Computed values

Compound & Symmetry & Case & experiment & Method & Remark & Result \\
\hline
scandium aluminum nitride Sc3AlN4 & R-3m & -1% uniaxial strain along [11-20] & - & DFT (PBE) & doubtful: the gap is so narrow that the bands may be inverted & hole effective mass (harmonic mean over directions) 0.407 mₑ \\
CdZnSSe & Pmm2 & +0.8% uniaxial strain along [001] & - & DFT (PBE) & without LO-TO splitting & maximum zone-center phonon frequency (no LO-TO splitting) 255 cm-1 \\
molybdenum tungsten sulfide MoW3S8 & Imm2 & -2% biaxial strain in the (010) plane & - & GFN1-xTB (tight binding) & doubtful & electron effective mass m* 1.10 mₑ \\
Na-Li-Bi compound NaLi5Bi2 & P3m1 & - & - & DFT (r2SCAN) & - & bulk elastic modulus 24 GPa \\
D022-TiGa3 & I4/mmm & - & volume 15.67 Å³/atom (diffraction) & DFT (PBEsol) & - & volume per atom 15.2 Å³/atom \\
theta-TaN & P-6m2 & +2.4% uniaxial strain along [0001] & - & DFT (PBE) & - & lowest Γ-point phonon frequency excluding acoustic modes (imaginary reported as negative) 488.6 cm-1 \\
Re-Ru compound ReRu & P3m1 & +1.5% biaxial strain in the (0001) plane & - & DFT (PBEsol) & - & lattice parameter a 2.767 Å; lattice constant c 21.46 Å; D_calc 16.77 g/cm^3; mean nearest-neighbor separation 2.659 Å; d_min(Re–first shell) 2.637 Å; maximum distance from Re to its first-shell neighbors 2.767 Å \\
VNi2 & I4/mmm & on the lattice of TaNi2 & - & rSCAN & - & average DOS within approximately ±0.2 eV of the Fermi level 0.695 states/eV per atom; Fermi velocity averaged over the Fermi surface 2.520 10⁵ m/s \\
TaWMoC3 & R3 & - & - & DFT (r2SCAN) & - & average DOS within approximately ±0.2 eV of the Fermi level 0.423 states/eV per atom \\
NiAg2In & P3m1 & - & - & RPBE & - & bulk elastic modulus 79 GPa \\
copper oxide CuO & P4_2/mmc & -1% uniaxial strain along [110] & unstrained CuO (C2/c): volume 9.85 Å³/atom (diffraction) & PET-MAD-S 1.6 (machine-learned potential) & - & volume per atom 10.7 Å³/atom \\
magnesium cobalt oxide MgCoO2 & R-3m & at 8 GPa & - & DFT (PBEsol) & - & density of states at the Fermi level 0.622 states/eV per atom; Fermi velocity averaged over the Fermi surface 1.550 10⁵ m/s; spin polarisation near the Fermi level -100 %; maximum spin magnetic moment on a single atom 2.491 Bohr magnetons \\